Relaxed structures from a DFT study of interstitial Mo in LaAlO3 (R-3c)

They can include metastable forms and reference structures, such as a clean host or a free molecule. Learned potentials proposed many of the starting structures, and made any amorphous part.

A periodic cell (Al16La16MoO48, charge +4, net moment 2 μB), relaxed in HSE06:
81
Lattice="-5.3688 3.0997 8.7405 -5.3688 -3.0997 -8.7405 0 -6.1993 8.7405" pbc="T T T"
La -5.383 -3.066 -5.498
O -6.727 -2.411 -3.416
O -4.038 -2.39 -3.385
O -5.427 -4.712 -3.15
Al -5.395 -3.05 -2.249
La -2.7 -1.627 -1.252
O -5.44 -1.421 -1.298
La -5.32 -6.201 -1.17
O -6.726 -3.703 -1.085
O -4.049 -3.735 -1.062
La -8.083 -1.454 -1.141
Al -2.705 -4.627 -0.021
O -4.028 -0.912 0.899
O -1.373 -0.894 0.928
O -4.085 -5.482 0.98
O -9.416 -0.902 0.971
O -6.721 -0.885 0.997
O -6.821 -5.73 1.134
La -5.315 -3.034 1.067
O -5.368 -7.871 1.215
O -2.691 -3.202 1.212
O -8.045 -3.178 1.31
Al -5.313 -6.184 2.167
Al -2.704 -1.566 2.156
Al -8.075 -1.423 2.152
O -5.466 -4.486 3.093
O -2.726 0.132 3.055
O -8.093 0.19 3.061
La -2.698 -4.629 3.249
La -5.394 0.038 3.244
O -6.788 -6.828 3.332
O -4.067 -6.814 3.337
O -4.066 -2.184 3.27
O -1.359 -2.171 3.295
O -9.406 -2.132 3.374
O -6.756 -2.113 3.406
La -8.068 -4.079 3.581
Al -2.704 -7.703 4.305
Al -5.334 -3.032 4.349
Al -0.077 -3.032 4.349
Al -2.704 1.526 4.427
O -4.034 -3.962 5.298
O -1.377 -3.935 5.325
La -2.709 -1.509 5.349
O -6.736 0.69 5.335
O -4.051 0.714 5.344
La -5.379 -6.161 5.438
O -9.447 -3.889 5.449
O -2.682 -6.282 5.529
O -6.702 -3.872 5.461
La -8.08 -1.401 5.524
O -8.054 -6.243 5.59
O -5.312 -1.614 5.59
Al -2.707 -4.642 6.406
Al -5.383 0.05 6.495
Al -8.073 -4.625 6.59
O -2.744 -3.023 7.438
O -5.394 1.691 7.436
O -8.09 -2.971 7.517
O -4.082 -5.348 7.577
O -1.329 -5.319 7.597
La -5.458 -3.092 7.568
O -9.403 -5.3 7.703
O -6.746 -5.281 7.722
O -6.744 -0.648 7.657
O -4.076 -0.552 7.693
Al -10.699 -6.204 8.688
Al -5.453 -6.208 8.684
Mo -2.694 -1.518 8.702
La -2.718 -5.15 9.421
O -6.68 -2.395 9.699
La -8.075 -4.603 9.792
La -5.457 0.066 9.798
O -5.351 -4.763 9.945
O -3.936 -2.571 9.901
Al -5.457 -3.079 10.906
Al -2.695 -3.186 11.026
O -5.356 -1.389 11.836
O -6.709 -3.737 12.053
O -3.98 -3.705 12.08
La -5.404 -3.057 14.181

A periodic cell (Al16La16MoO48, charge +3, net moment 1 μB), relaxed in HSE06 with forces of up to 0.20 eV/Å left:
81
Lattice="-5.3688 3.0997 8.7405 -5.3688 -3.0997 -8.7405 0 -6.1993 8.7405" pbc="T T T"
La -5.326 -3.118 -5.404
O -5.257 -4.571 -3.321
O -4.105 -2.094 -3.302
O -6.763 -2.323 -3.144
Al -5.36 -3.097 -2.197
La -2.43 -1.379 -1.361
O -3.799 -3.723 -1.254
La -5.373 -6.204 -1.108
O -6.647 -4.059 -1.062
La -8.123 -1.557 -1.105
O -5.301 -1.725 -0.868
Al -5.362 -0.008 -0.021
Mo -4.096 -2.653 0.447
O -2.228 -2.929 0.839
O -5.147 -7.553 0.936
O -3.826 -0.697 0.91
O -4.061 -4.755 1.007
O -8.24 -3.027 0.97
O -9.367 -0.686 1.089
O -6.879 -5.606 1.162
O -6.669 -0.746 1.235
O -1.235 -0.502 1.285
La -6.13 -3.471 1.579
Al -8.156 -1.467 2.221
Al -2.528 -1.431 2.216
Al -5.461 -6.318 2.256
O -4.058 -2.506 2.632
O -3.944 -6.826 3.148
O -6.667 -7.261 3.235
La -2.679 -4.617 3.209
O -9.473 -2.386 3.201
O -1.393 -2.316 3.33
O -8.199 -0.016 3.349
La -5.377 -0.013 3.262
O -5.63 -4.789 3.444
La -8.295 -4.748 3.391
O -6.852 -2.323 3.44
O -2.866 -0.108 3.421
Al -0.03 -3.078 4.382
Al -2.696 1.51 4.388
Al -5.449 -3.144 4.476
O -5.137 -1.493 5.222
O -7.951 -6.125 5.335
O -2.507 -6.12 5.327
O -3.957 -3.837 5.281
O -9.38 -3.877 5.434
La -8.058 -1.549 5.445
O -6.721 0.717 5.436
La -5.401 -6.208 5.457
La -2.641 -1.552 5.506
O -4.061 0.952 5.537
O -1.306 -3.739 5.565
O -6.678 -3.751 5.678
Al -2.681 -4.62 6.48
Al -5.326 -0.059 6.497
Al -8.062 -4.675 6.581
O -4.086 -5.511 7.425
O -9.413 -5.586 7.507
O -6.582 -1.081 7.462
O -3.975 -0.81 7.534
O -6.743 -5.555 7.657
O -1.334 -5.401 7.655
La -5.327 -3.176 7.661
O -2.825 -3.189 7.675
O -8.233 -3.218 7.774
O -5.427 1.457 7.751
Al -7.894 -1.641 8.623
Al -2.791 -1.639 8.661
Al -10.697 -6.146 8.759
O -5.259 -4.651 9.729
La -8.015 -4.718 9.832
La -2.697 -4.662 9.804
O -6.782 -2.409 9.843
O -4.123 -2.244 9.833
La -5.286 -0.001 9.811
Al -5.402 -3.143 10.892
O -6.663 -4.05 11.924
O -3.997 -3.861 11.981
O -5.473 -1.615 12.083
Al -8.054 -4.613 13.039
La -5.35 -3.099 14.175

A periodic cell (Al16La16MoO48, charge +2, net moment 4 μB), relaxed in HSE06:
81
Lattice="-5.3688 3.0997 8.7405 -5.3688 -3.0997 -8.7405 0 -6.1993 8.7405" pbc="T T T"
La -5.358 -3.104 -5.447
Al -5.382 -6.173 -4.359
Al -8.026 -1.574 -4.364
O -5.324 -4.61 -3.32
O -4.111 -2.18 -3.317
O -6.827 -2.406 -3.176
Al -5.409 -3.124 -2.247
La -2.207 -1.25 -1.459
O -3.896 -3.904 -1.249
La -5.348 -6.181 -1.082
La -8.05 -1.555 -1.084
O -5.503 -1.528 -1.111
O -6.589 -4.003 -0.99
Mo -4.02 -2.324 0.009
O -5.327 -7.699 1.04
O -1.451 -0.645 1.006
O -4.17 -5.281 1.061
O -8.113 -3.08 1.091
O -2.536 -3.12 1.129
O -6.831 -0.667 1.057
O -9.523 -0.824 1.213
O -6.891 -5.509 1.261
O -4.144 -0.744 1.267
La -5.833 -3.398 1.476
Al -5.366 -6.268 2.22
Al -8.114 -1.507 2.217
Al -2.631 -1.524 2.265
O -3.901 -6.897 3.179
O -1.212 -2.241 3.193
La -2.678 -4.643 3.273
O -3.928 -2.468 3.334
O -6.674 -2.239 3.3
O -8.127 -0.016 3.317
La -5.371 0.001 3.308
O -2.715 -0.037 3.337
O -6.575 -7.141 3.354
La -8.162 -4.688 3.385
O -5.468 -4.718 3.397
O -9.303 -2.436 3.357
Al -5.358 -3.101 4.458
O -8.001 -6.165 5.426
O -2.571 -6.129 5.36
O -1.464 -3.706 5.404
La -8.037 -1.549 5.449
O -5.282 -1.532 5.441
O -4.105 0.888 5.4
La -5.361 -6.205 5.485
O -6.824 -3.738 5.457
La -2.681 -1.543 5.464
O -6.733 0.692 5.457
O -9.502 -3.941 5.564
O -4.139 -3.95 5.579
Al -2.674 -4.579 6.537
Al -5.294 -0.041 6.541
Al -8.03 -4.64 6.592
O -1.148 -5.338 7.496
O -3.885 -0.725 7.544
O -6.576 -5.337 7.559
O -3.869 -5.566 7.697
O -9.232 -5.541 7.733
O -8.093 -3.143 7.718
La -5.364 -3.096 7.656
O -2.713 -3.147 7.718
O -6.577 -0.88 7.7
O -5.295 1.532 7.666
Al -5.408 -6.119 8.747
Al -2.741 -1.588 8.725
Al -10.667 -6.159 8.773
Al -8 -1.629 8.751
La -8.045 -4.651 9.842
La -2.691 -4.666 9.839
O -5.315 -4.604 9.78
O -4.176 -2.206 9.765
La -5.359 0.006 9.841
O -6.832 -2.41 9.938
Al -5.378 -3.107 10.906
O -3.906 -3.807 11.933
O -6.585 -4.009 12.04
O -5.408 -1.582 12.072
Al -8.05 -4.646 13.039
La -5.245 -3.06 14.111

A periodic cell (Al16La16MoO48, charge +1, net moment 3 μB), relaxed in HSE06:
81
Lattice="-5.3688 3.0997 8.7405 -5.3688 -3.0997 -8.7405 0 -6.1993 8.7405" pbc="T T T"
La -5.375 -3.111 -5.457
Al -8.035 -1.574 -4.376
O -5.298 -4.592 -3.363
O -4.097 -2.168 -3.298
O -6.811 -2.396 -3.209
Al -5.407 -3.124 -2.245
La -2.211 -1.255 -1.483
O -3.935 -3.952 -1.253
La -5.353 -6.173 -1.086
O -6.634 -4.033 -1.061
La -8.057 -1.565 -1.087
O -5.551 -1.537 -1.111
Mo -4.028 -2.327 -0.001
O -5.285 -7.691 1.014
O -8.125 -3.052 1.036
O -4.141 -5.294 1.098
O -2.505 -3.116 1.109
O -6.817 -0.639 1.095
O -1.421 -0.618 1.058
O -6.878 -5.532 1.21
O -9.504 -0.8 1.196
O -4.12 -0.701 1.25
La -5.841 -3.395 1.481
Al -5.37 -6.274 2.211
Al -8.122 -1.506 2.208
Al -2.647 -1.529 2.242
O -3.93 -6.918 3.189
La -2.698 -4.637 3.248
O -1.244 -2.256 3.206
O -6.608 -7.168 3.296
O -9.333 -2.472 3.3
O -3.957 -2.484 3.296
O -6.704 -2.231 3.324
O -8.177 -0.035 3.33
La -5.372 -0.012 3.283
La -8.155 -4.691 3.353
O -5.497 -4.746 3.419
O -2.756 -0.06 3.36
Al -5.366 -3.1 4.45
Al -0.02 -3.078 4.373
O -2.557 -6.106 5.318
O -7.975 -6.145 5.387
O -1.446 -3.684 5.442
O -5.245 -1.517 5.408
O -6.719 0.678 5.414
O -4.09 0.917 5.438
La -5.355 -6.214 5.49
O -9.49 -3.938 5.536
O -4.125 -3.933 5.549
O -6.807 -3.714 5.492
La -8.052 -1.542 5.454
La -2.678 -1.543 5.454
Al -2.685 -4.578 6.527
Al -5.301 -0.047 6.53
Al -8.037 -4.642 6.58
O -1.176 -5.32 7.527
O -3.919 -0.753 7.542
O -3.913 -5.558 7.64
O -6.608 -5.35 7.572
La -5.374 -3.104 7.65
O -6.607 -0.914 7.642
O -9.263 -5.571 7.672
O -8.129 -3.169 7.736
O -2.77 -3.161 7.724
O -5.298 1.5 7.701
Al -5.404 -6.132 8.737
Al -8.019 -1.62 8.741
Al -2.751 -1.59 8.711
Al -10.672 -6.162 8.767
O -5.294 -4.584 9.742
La -2.701 -4.678 9.823
La -8.05 -4.649 9.828
O -4.16 -2.181 9.806
La -5.368 0.013 9.825
O -6.815 -2.403 9.906
Al -5.386 -3.11 10.898
O -3.933 -3.815 11.941
O -6.616 -4.039 11.985
O -5.447 -1.607 12.091
Al -8.057 -4.652 13.028
La -5.268 -3.061 14.125

A periodic cell (Al16La16MoO48, net moment 2 μB), relaxed in HSE06 with forces of up to 0.12 eV/Å left:
81
Lattice="-5.3688 3.0997 8.7405 -5.3688 -3.0997 -8.7405 0 -6.1993 8.7405" pbc="T T T"
La -5.37 -3.112 -5.462
O -5.308 -4.589 -3.377
O -4.098 -2.183 -3.301
O -6.811 -2.402 -3.225
Al -5.401 -3.119 -2.236
La -2.36 -1.323 -1.373
O -3.957 -4.025 -1.275
O -5.592 -1.488 -1.176
La -5.354 -6.178 -1.084
O -6.645 -4.027 -1.082
La -8.051 -1.566 -1.088
Mo -4.025 -2.325 -0.003
O -5.294 -7.693 1.008
O -8.085 -3.053 1.034
O -4.122 -5.321 1.105
O -6.804 -0.636 1.094
O -1.41 -0.626 1.077
O -6.86 -5.506 1.209
O -2.462 -3.164 1.172
O -9.491 -0.805 1.184
O -4.097 -0.627 1.271
La -5.697 -3.331 1.369
Al -5.372 -6.256 2.205
Al -8.099 -1.526 2.2
Al -2.653 -1.534 2.233
O -3.936 -6.925 3.201
O -1.243 -2.25 3.222
O -6.613 -7.159 3.287
La -8.124 -4.675 3.327
La -2.692 -4.64 3.251
O -9.329 -2.477 3.292
O -3.957 -2.47 3.297
O -6.693 -2.255 3.296
O -8.16 -0.045 3.335
La -5.373 -0.019 3.284
O -5.494 -4.732 3.398
O -2.746 -0.063 3.374
Al -5.371 -3.1 4.426
Al -0.016 -3.082 4.372
Al -2.669 1.529 4.365
O -2.561 -6.12 5.341
O -7.967 -6.143 5.383
O -5.263 -1.508 5.403
O -6.73 0.703 5.442
O -4.093 0.924 5.447
La -5.361 -6.212 5.488
O -9.491 -3.931 5.541
O -4.118 -3.927 5.537
O -6.804 -3.715 5.486
O -1.44 -3.692 5.452
La -8.05 -1.535 5.454
La -2.685 -1.542 5.457
Al -2.682 -4.595 6.533
Al -5.324 -0.027 6.537
Al -8.04 -4.643 6.574
O -1.195 -5.347 7.529
O -3.932 -5.531 7.634
O -6.619 -5.335 7.579
La -5.369 -3.106 7.646
O -6.618 -0.916 7.645
O -3.932 -0.748 7.554
O -9.277 -5.576 7.659
O -8.12 -3.183 7.743
O -2.761 -3.158 7.73
O -5.339 1.5 7.703
Al -5.396 -6.138 8.732
Al -8.027 -1.615 8.746
Al -2.732 -1.576 8.725
Al -10.69 -6.176 8.754
O -5.302 -4.569 9.735
La -2.699 -4.673 9.823
La -8.055 -4.647 9.83
O -4.146 -2.176 9.818
La -5.37 0.013 9.829
O -6.804 -2.417 9.899
Al -5.383 -3.109 10.904
O -3.932 -3.822 11.938
O -6.619 -4.038 11.991
O -5.456 -1.609 12.095
Al -8.052 -4.652 13.052
La -5.3 -3.076 14.149

A periodic cell (Al16La16MoO48, charge -1, net moment 1 μB), relaxed in HSE06:
81
Lattice="-5.3688 3.0997 8.7405 -5.3688 -3.0997 -8.7405 0 -6.1993 8.7405" pbc="T T T"
La -5.375 -3.111 -5.459
Al -8.04 -1.564 -4.377
O -5.315 -4.593 -3.376
O -4.108 -2.196 -3.321
O -6.811 -2.401 -3.23
Al -5.396 -3.115 -2.227
La -2.34 -1.338 -1.388
O -3.96 -4.04 -1.283
O -5.599 -1.48 -1.188
La -5.354 -6.168 -1.073
O -6.66 -4.026 -1.099
La -8.049 -1.569 -1.088
Mo -4.027 -2.326 -0.002
O -5.289 -7.701 1.017
O -8.12 -3.041 1.019
O -4.104 -5.351 1.1
O -6.81 -0.636 1.092
O -1.395 -0.626 1.095
O -6.856 -5.536 1.184
O -2.455 -3.172 1.185
O -9.49 -0.796 1.189
O -4.094 -0.612 1.281
La -5.715 -3.315 1.384
Al -5.366 -6.257 2.201
Al -8.103 -1.517 2.2
Al -2.658 -1.537 2.224
O -3.937 -6.935 3.195
La -2.704 -4.638 3.243
O -1.243 -2.252 3.227
O -6.613 -7.151 3.287
La -8.091 -4.665 3.306
O -9.328 -2.474 3.294
O -3.947 -2.457 3.318
O -6.698 -2.219 3.328
O -8.17 -0.035 3.319
La -5.371 -0.02 3.283
O -5.461 -4.745 3.416
O -2.739 -0.06 3.373
Al -5.364 -3.096 4.432
Al -0.014 -3.089 4.374
O -2.593 -6.107 5.322
O -7.969 -6.142 5.381
O -5.253 -1.518 5.418
O -6.725 0.667 5.41
O -4.095 0.921 5.444
La -5.349 -6.214 5.495
O -9.493 -3.932 5.542
O -4.117 -3.917 5.543
O -6.801 -3.721 5.482
O -1.441 -3.701 5.451
La -8.052 -1.532 5.455
La -2.679 -1.541 5.455
Al -2.688 -4.595 6.536
Al -5.32 -0.036 6.537
Al -8.044 -4.645 6.569
O -3.933 -0.758 7.549
O -3.95 -5.501 7.638
O -6.627 -5.336 7.584
O -1.198 -5.316 7.554
O -6.613 -0.917 7.646
O -9.28 -5.571 7.662
O -8.109 -3.18 7.736
O -2.765 -3.151 7.72
La -5.37 -3.112 7.651
O -5.304 1.488 7.718
Al -5.391 -6.149 8.733
Al -8.032 -1.604 8.745
Al -2.733 -1.576 8.718
Al -10.69 -6.176 8.76
O -5.314 -4.572 9.742
La -2.699 -4.684 9.812
La -8.055 -4.64 9.827
O -4.143 -2.182 9.815
La -5.374 0.016 9.827
O -6.796 -2.416 9.894
Al -5.379 -3.107 10.909
O -3.93 -3.82 11.936
O -6.622 -4.031 11.996
O -5.454 -1.61 12.097
Al -8.059 -4.656 13.046
La -5.332 -3.087 14.171

A periodic cell (Al16La16MoO48, charge -2), relaxed in HSE06:
81
Lattice="-5.3688 3.0997 8.7405 -5.3688 -3.0997 -8.7405 0 -6.1993 8.7405" pbc="T T T"
La -5.395 -3.12 -5.444
Al -8.038 -1.566 -4.375
O -5.316 -4.594 -3.377
O -4.103 -2.202 -3.324
O -6.803 -2.415 -3.244
Al -5.364 -3.099 -2.178
La -2.367 -1.355 -1.372
O -3.962 -4.103 -1.313
O -5.643 -1.441 -1.229
La -5.349 -6.163 -1.075
O -6.666 -4.023 -1.103
La -8.046 -1.568 -1.09
Mo -4.027 -2.327 0
O -5.286 -7.706 1.021
O -8.116 -3.043 1.022
O -4.097 -5.37 1.104
O -6.809 -0.639 1.097
O -1.387 -0.63 1.1
O -6.847 -5.537 1.174
O -2.411 -3.212 1.227
O -9.487 -0.8 1.181
O -4.092 -0.548 1.31
La -5.687 -3.298 1.369
Al -5.364 -6.258 2.199
Al -2.69 -1.554 2.175
Al -8.101 -1.516 2.198
O -3.942 -6.934 3.203
La -2.707 -4.637 3.241
O -1.252 -2.238 3.242
O -6.62 -7.144 3.282
La -8.072 -4.659 3.296
O -9.332 -2.473 3.288
O -3.951 -2.45 3.321
O -6.7 -2.218 3.332
O -8.176 -0.033 3.316
La -5.368 -0.022 3.279
O -5.461 -4.743 3.412
O -2.737 -0.058 3.374
Al -5.361 -3.094 4.43
Al -0.016 -3.087 4.372
O -2.592 -6.109 5.325
O -7.957 -6.149 5.391
O -5.247 -1.52 5.422
La -2.659 -1.533 5.442
O -6.723 0.665 5.405
O -4.092 0.919 5.448
La -5.35 -6.215 5.497
O -9.487 -3.94 5.529
O -4.111 -3.918 5.534
O -6.795 -3.727 5.482
O -1.434 -3.707 5.457
La -8.054 -1.532 5.458
Al -2.69 -4.594 6.538
Al -5.322 -0.037 6.54
Al -8.042 -4.646 6.571
O -3.959 -5.482 7.632
O -6.633 -5.32 7.604
O -1.208 -5.315 7.565
O -6.614 -0.913 7.642
O -3.935 -0.752 7.556
O -9.29 -5.568 7.656
O -8.107 -3.185 7.734
La -5.385 -3.122 7.664
O -2.77 -3.146 7.717
O -5.307 1.491 7.715
Al -5.367 -6.191 8.735
Al -8.056 -1.561 8.743
Al -2.729 -1.574 8.716
Al -10.694 -6.178 8.762
O -5.315 -4.567 9.743
La -2.705 -4.689 9.814
La -8.04 -4.63 9.813
O -4.134 -2.182 9.822
La -5.377 0.017 9.826
O -6.791 -2.432 9.874
Al -5.381 -3.106 10.907
O -3.936 -3.812 11.948
O -6.628 -4.027 11.996
O -5.467 -1.604 12.087
Al -8.062 -4.659 13.048
La -5.35 -3.094 14.183

A periodic cell (Al16La16MoO48, charge +2, net moment 2 μB), relaxed in HSE06 with forces of up to 0.15 eV/Å left:
81
Lattice="-5.3688 3.0997 8.7405 -5.3688 -3.0997 -8.7405 0 -6.1993 8.7405" pbc="T T T"
La -5.358 -3.103 -5.468
Al -8.038 -1.57 -4.375
O -5.279 -4.599 -3.356
O -4.104 -2.163 -3.291
O -6.811 -2.383 -3.202
Al -5.428 -3.135 -2.279
La -2.199 -1.244 -1.494
O -3.931 -3.877 -1.212
La -5.366 -6.193 -1.084
O -6.629 -4.037 -1.071
La -8.074 -1.559 -1.095
O -5.509 -1.577 -1.062
Mo -4.025 -2.325 -0.004
O -5.28 -7.69 1.014
O -8.121 -3.049 1.03
O -4.135 -5.281 1.097
O -2.546 -3.075 1.059
O -6.81 -0.633 1.092
O -1.425 -0.616 1.068
O -6.876 -5.535 1.206
O -9.498 -0.799 1.189
O -4.124 -0.775 1.208
La -5.857 -3.411 1.493
Al -5.368 -6.274 2.208
Al -8.12 -1.505 2.207
Al -2.626 -1.518 2.276
O -3.934 -6.916 3.194
O -1.243 -2.269 3.198
O -6.611 -7.173 3.288
La -2.692 -4.648 3.265
O -9.336 -2.468 3.294
O -3.95 -2.49 3.288
O -6.704 -2.231 3.324
O -8.178 -0.035 3.33
La -5.382 -0.004 3.299
La -8.168 -4.695 3.362
O -5.5 -4.748 3.421
O -2.775 -0.054 3.352
Al -0.017 -3.083 4.372
Al -5.363 -3.1 4.45
O -2.554 -6.104 5.317
O -7.972 -6.144 5.385
O -1.444 -3.679 5.449
La -8.041 -1.549 5.439
O -5.246 -1.518 5.408
O -6.719 0.678 5.414
O -4.087 0.915 5.444
La -5.362 -6.205 5.472
O -9.486 -3.936 5.532
O -4.12 -3.936 5.544
O -6.8 -3.712 5.499
La -2.696 -1.549 5.466
Al -2.686 -4.578 6.529
Al -5.303 -0.048 6.531
Al -8.039 -4.644 6.575
O -1.178 -5.318 7.531
O -3.925 -0.753 7.549
O -3.92 -5.571 7.64
O -6.612 -5.364 7.566
La -5.358 -3.097 7.64
O -6.614 -0.919 7.645
O -9.266 -5.569 7.669
O -8.146 -3.161 7.724
O -2.774 -3.162 7.723
O -5.303 1.496 7.707
Al -5.421 -6.097 8.735
Al -8.002 -1.655 8.744
Al -2.749 -1.592 8.709
Al -10.673 -6.16 8.769
La -8.066 -4.654 9.839
La -2.688 -4.66 9.822
O -5.277 -4.591 9.754
O -4.156 -2.183 9.809
La -5.349 0.006 9.832
O -6.81 -2.388 9.912
Al -5.384 -3.108 10.904
O -3.937 -3.816 11.947
O -6.623 -4.04 11.979
O -5.45 -1.608 12.094
Al -8.06 -4.652 13.028
La -5.254 -3.057 14.117

A periodic cell (Al16La16MoO48, charge +1, net moment 1 μB), relaxed in HSE06 with forces of up to 0.11 eV/Å left:
81
Lattice="-5.3688 3.0997 8.7405 -5.3688 -3.0997 -8.7405 0 -6.1993 8.7405" pbc="T T T"
La -5.361 -3.106 -5.467
O -5.296 -4.595 -3.37
O -4.104 -2.179 -3.297
O -6.815 -2.389 -3.213
Al -5.423 -3.131 -2.271
La -2.334 -1.309 -1.391
O -3.949 -3.955 -1.24
La -5.361 -6.189 -1.089
O -6.636 -4.031 -1.08
La -8.061 -1.563 -1.091
O -5.548 -1.528 -1.127
Mo -4.027 -2.326 -0.002
O -5.294 -7.691 1.008
O -8.082 -3.052 1.034
O -4.126 -5.305 1.098
O -2.506 -3.125 1.124
O -6.804 -0.632 1.09
O -1.418 -0.622 1.077
O -6.86 -5.505 1.21
O -9.492 -0.802 1.185
O -4.105 -0.698 1.237
La -5.721 -3.343 1.388
Al -5.372 -6.257 2.205
Al -8.1 -1.524 2.201
Al -2.631 -1.522 2.268
O -3.935 -6.925 3.196
O -1.24 -2.263 3.21
O -6.611 -7.163 3.288
La -8.136 -4.681 3.337
La -2.69 -4.644 3.259
O -9.329 -2.473 3.291
O -3.95 -2.474 3.294
O -6.692 -2.255 3.293
O -8.159 -0.044 3.335
La -5.378 -0.011 3.291
O -5.491 -4.731 3.397
O -2.759 -0.057 3.367
Al -5.37 -3.101 4.428
Al -0.013 -3.086 4.372
Al -2.672 1.533 4.366
O -2.563 -6.12 5.341
O -7.971 -6.143 5.382
O -1.444 -3.689 5.45
La -8.044 -1.541 5.447
O -5.265 -1.509 5.403
O -6.731 0.703 5.444
O -4.095 0.921 5.447
La -5.364 -6.208 5.478
O -9.49 -3.929 5.541
O -4.119 -3.927 5.541
O -6.803 -3.714 5.487
La -2.695 -1.545 5.464
Al -2.682 -4.595 6.533
Al -5.323 -0.029 6.537
Al -8.042 -4.644 6.571
O -1.194 -5.347 7.528
O -3.928 -5.547 7.64
O -6.617 -5.351 7.567
La -5.362 -3.1 7.642
O -6.62 -0.921 7.647
O -3.931 -0.751 7.553
O -9.275 -5.575 7.664
O -8.131 -3.176 7.734
O -2.76 -3.16 7.729
O -5.341 1.5 7.703
Al -5.414 -6.104 8.732
Al -8.009 -1.648 8.747
Al -2.733 -1.578 8.723
Al -10.69 -6.174 8.755
O -5.292 -4.577 9.745
La -8.061 -4.652 9.837
La -2.693 -4.663 9.827
O -4.148 -2.177 9.814
La -5.362 0.009 9.829
O -6.806 -2.401 9.911
Al -5.381 -3.108 10.908
O -3.933 -3.823 11.938
O -6.62 -4.038 11.991
O -5.452 -1.609 12.096
Al -8.053 -4.651 13.05
La -5.287 -3.071 14.141

A periodic cell (Al16La16MoO48, charge +3, net moment 3 μB), relaxed in HSE06 with forces of up to 0.14 eV/Å left:
81
Lattice="-5.3688 3.0997 8.7405 -5.3688 -3.0997 -8.7405 0 -6.1993 8.7405" pbc="T T T"
La -5.339 -3.089 -5.385
Al -5.393 -6.159 -4.348
O -5.186 -4.571 -3.265
O -4.104 -2.054 -3.271
O -6.753 -2.346 -3.19
Al -5.364 -3.077 -2.17
La -2.473 -1.321 -1.428
O -3.748 -3.674 -1.219
La -5.378 -6.218 -1.106
O -6.672 -4.077 -1.085
La -8.109 -1.544 -1.124
O -5.43 -1.77 -0.814
Al -5.363 -0.049 -0.03
Mo -3.972 -2.703 0.494
O -3.76 -0.76 0.859
O -5.159 -7.583 0.951
O -4.098 -4.898 0.991
O -8.244 -3.051 1.001
O -6.875 -5.569 1.124
O -2.209 -3.115 1.126
O -9.357 -0.715 1.052
O -6.677 -0.732 1.259
O -1.219 -0.563 1.299
La -6.136 -3.379 1.455
Al -5.423 -6.251 2.202
Al -8.174 -1.458 2.239
Al -2.519 -1.424 2.283
O -4.111 -2.435 2.774
O -6.663 -7.199 3.218
O -3.947 -6.805 3.168
La -2.669 -4.61 3.208
O -9.494 -2.367 3.198
O -8.234 -0.001 3.348
La -5.381 -0.005 3.282
La -8.273 -4.726 3.365
O -5.621 -4.731 3.36
O -6.871 -2.322 3.4
O -2.885 -0.036 3.375
O -1.403 -2.225 3.451
Al -5.408 -3.116 4.396
Al -2.694 1.533 4.381
O -7.93 -6.136 5.349
O -2.474 -6.118 5.327
O -3.953 -3.858 5.265
O -5.164 -1.496 5.259
La -5.41 -6.166 5.399
O -9.376 -3.91 5.393
O -6.736 0.703 5.432
La -8.037 -1.568 5.453
La -2.655 -1.536 5.517
O -4.058 0.951 5.54
O -6.661 -3.767 5.627
O -1.293 -3.738 5.582
Al -2.682 -4.609 6.472
Al -5.34 -0.048 6.513
Al -8.059 -4.679 6.557
O -4.097 -5.548 7.392
O -9.422 -5.583 7.495
O -6.581 -1.061 7.523
La -5.338 -3.201 7.641
O -3.981 -0.777 7.56
O -6.743 -5.52 7.673
O -1.357 -5.391 7.678
O -8.244 -3.209 7.699
O -2.864 -3.194 7.658
O -5.476 1.474 7.73
Al -7.885 -1.713 8.637
Al -2.803 -1.66 8.656
Al -10.707 -6.163 8.754
La -8.025 -4.737 9.819
O -5.188 -4.71 9.752
La -2.673 -4.666 9.825
O -6.779 -2.54 9.794
O -4.126 -2.259 9.828
La -5.27 0.007 9.79
Al -5.396 -3.157 10.882
O -6.66 -4.061 11.919
O -4.005 -3.814 12.01
O -5.516 -1.581 12.038
Al -8.056 -4.606 13.027
La -5.332 -3.081 14.151
